DFT results

[rVV10] Hf3S2Se3Te [P3m1]: average volume per atom = 25.6 A^3/atom
[PET-OMAD-S (machine-learned potential)] ramsdellite-type TiO2, under biaxial strain of -1.2% in the (100) plane: average volume per atom = 11.2 A^3/atom [experimental value: unstrained TiO2 (Pnma): volume = 11.43 Å³/atom (diffraction)]
[r²SCAN+SOC] weberite-type La3TaO7 [Cmcm], -2% uniaxial strain along [010]: average volume per atom = 14.8 A^3/atom
[HSE06+D3] MgSnO2 [I4mm], -0.5% biaxial strain in the (100) plane: average volume per atom = 16.6 A^3/atom
[PET-MAD-S 1.6 (machine-learned potential)] MgZn2O3 [No. 139], under biaxial strain of +2.25% in the (001) plane: average volume per atom = 9.8 A^3/atom
[HISS] CoB [No. 62], under biaxial strain of +0.8% in the (001) plane: average volume per atom = 7.3 A^3/atom [experimental value: unstrained CoB (Pnma): volume = 7.86 Å³/atom (diffraction)]
[DFT-PBEsol] Ca2AuP [No. 225]: average volume per atom = 21.9 A^3/atom
[r²SCAN+SOC] AlCdPt2In2 [No. 115]: average volume per atom = 20.6 A^3/atom
[PET-OMat-S (machine-learned potential)] NaHgSb [No. 129]: average volume per atom = 28.7 A^3/atom
[DFT-HSE06] CdHgS2 [No. 122]: average volume per atom = 25.8 A^3/atom
[DFT-HSE06] SrMgAg5 [No. 119], uniaxial strain ε = -1.5% along [001]: average volume per atom = 21.2 A^3/atom
[DFT-HSE06] A15 Nb3Sn [No. 223]: average volume per atom = 18.4 A^3/atom [experimental value: volume = 18.49 Å³/atom (diffraction)]